Simulation summary

compound & symmetry & case & observed & theory & remark & result \\
\hline
FeNi2Te4 & C2/m & -1% biaxial strain in the (100) plane & - & PBEsol+DMFT & - & largest local d moment surviving at long times in the paramagnet 0.484 μ_B; max. instantaneous d moment 1.726 μ_B; mass enhancement factor 1.390 \\
Cu$_{2}$SiS$_{2}$Se & Imm2 & - & - & B1WC & doubtful & computed E$_{g}$ 1.27 eV \\
GaBNSb & Cmm2 & - & - & rVV10 & - & ΔE$_{f}$ 0.26 eV/atom \\
La$_{2}$Ru$_{2}$CPb$_{2}$ & C2/m & - & - & GGA-PBEsol & - & density of states within about 0.2 eV of the Fermi energy 0.578 states/eV per atom \\
Cu$_{7}$Au$_{2}$ & P$\bar{3}$1m & - & - & HSE & - & computed E$_{g}$ 0.00 eV \\
SrNiTeO6 & P312 & - & - & r²SCAN & - & atomic volume 13.2 Å³/atom \\
CsRuO3 & R-3m & on the lattice of RbRuO3 & - & r²SCAN & doubtful: the average over energy may be far from the value at the Fermi level itself, and can even change the other way & density of states within about 0.2 eV of the Fermi energy 0.458 states/eV per atom \\
krypton (Kr) & Fm$\bar{3}$m & at 2 gigapascals & - & LDA & doubtful & harmonic average of the effective mass of holes over crystal directions 1.062 m₀ \\
PbHg$_{3}$S$_{2}$Se$_{2}$ & Pmm2 & Aem2 ordered phase & - & GGA-PBEsol & - & computed E$_{g}$ 0.64 eV \\
dimagnesium silicate (Mg$_{2}$SiO$_{4}$) & P$\bar{3}$m1 & - & - & MS2 & - & harmonic average of the effective mass of holes over crystal directions 3.305 m₀ \\
FeCoNi$_{4}$ & C2/m & - & - & GGA-PBEsol & - & average distance from the Co site to its 12 nearest neighbors 2.454 Å \\
ilmenite zinc tin trioxide & - & -3% axial strain along [0001] at fixed cross-section & - & HSE & - & conduction-band effective mass 0.24 m₀ \\
Cu$_{3}$IrZn$_{8}$ & Pm$\bar{3}$m & - & - & PET-OMat-S (machine-learned potential) & - & aggregate compressional wave velocity V$_{P}$ 3.357 km s⁻¹; polycrystalline transverse sound velocity 1.044 km s⁻¹; θ$_{D}$^el 138.7 K \\
Co$_{3}$Rh$_{3}$Pt$_{2}$ & Pmm2 & - & - & GGA-PBEsol & - & ΔE$_{f}$ 0.01 eV/atom \\
Fe$_{5}$Co$_{6}$In & Immm & (001) plane strained biaxially by +1.6%, remaining dimensions unchanged & - & GGA-PBEsol & - & net magnetization 1.97 Bohr magnetons per atom \\
PdZrF6 & R-3 & at 6 GPa & - & r²SCAN & - & atomic volume 12.8 Å³/atom \\
CeY3Rh4P4 & C2 & +2% biaxial strain in the (001) plane & - & r²SCAN & doubtful: the average over energy may be far from the value at the Fermi level itself, and can even change the other way & density of states within about 0.4 eV of the Fermi energy 0.872 states/eV per atom \\
carbon ditelluride (CTe$_{2}$) & P4$_{2}$/mnm & - & - & LDA & - & conduction-band effective mass 0.68 m₀ \\
TaW2S2Se4 & P3m1 & at 4 GPa & - & HSE06+D3(BJ) & - & density of states within about 0.2 eV of the Fermi energy 0.222 states/eV per atom \\
PbHg$_{4}$Se$_{2}$Te$_{3}$ & I$\bar{4}$m2 & - & - & GGA-PBEsol & - & ΔE$_{f}$ -0.13 eV/atom \\
Al$_{3}$Se$_{2}$S & P3m1 & at 3 gigapascals & - & r2SCAN+D3(BJ) & - & computed lowest direct band-gap energy E$_{dir}$ 2.692 eV \\
iron monoarsenide (FeAs) & P6$_{3}$/mmc & - & FeAs (westerveldite, Pnma): formation enthalpy = -43.51 kJ/mol (298.15 K) & rSCAN & not the ground state; doubtful: it includes the strain energy of another functional's geometry & ΔE$_{f}$ 0.02 eV/atom \\
silver aluminum disulfide (AgAlS$_{2}$) & Pna2$_{1}$ & - & AgAlS2 (I-42d): band gap = 3.19 eV (the energy of the direct band-edge exciton, at 300 K, by thermoreflectance spectroscopy, on a single crystal) & HSE & - & computed lowest direct band-gap energy E$_{dir}$ 3.314 eV \\
ScBr$_{2}$I & C2/m & (001) plane strained biaxially by +2.4%, remaining dimensions unchanged & - & r2SCAN+D3(BJ) & doubtful & conduction-band effective mass 1.55 m₀ \\
Ni3Mn3Ga2 & Pmmm & - & - & GGA-PBEsol & not the ground state & net magnetization 1.19 Bohr magnetons per atom \\
VGe2 & Fddd & - & - & r²SCAN & - & ΔE$_{f}$ -0.10 eV/atom \\
stannic oxide (SnO$_{2}$) & I4/m & - & SnO2 (P42/mnm): volume = 11.91 Å³/atom (diffraction) & GGA-PBEsol & - & atomic volume 15.2 Å³/atom \\
TaRhCoCd & I$\bar{4}$m2 & - & - & SevenNet-0 (machine-learned potential) & doubtful: it relaxed to a cell whose proportions differ from the given one's by over 8% & atomic volume 15.5 Å³/atom \\
Sb$_{2}$Se$_{2}$Te & R3m & - & a = 4.112, c = 29.495 Å (diffraction) & HSE06+D3 & - & lattice parameter a 4.090 Å; unit-cell parameter c 29.56 Å; calculated density 6.156 g cm⁻³; average nearest-neighbor distance 2.888 Å; shortest center-to-vertex distance in the Sb coordination polyhedron 2.795 Å; maximum distance from Sb to its first-shell neighbors 2.998 Å \\
tricesium hexafluoroscandate (Cs$_{3}$ScF$_{6}$) & Fm$\bar{3}$m & - & - & r²SCAN & - & atomic volume 22.4 Å³/atom \\
WCo4Au4 & Cm & - & - & HSE & - & net magnetization 0.83 Bohr magnetons per atom \\
MgHg$_{2}$SSe$_{2}$ & Cmc2$_{1}$ & - & - & mBEEF & - & atomic volume 27.1 Å³/atom \\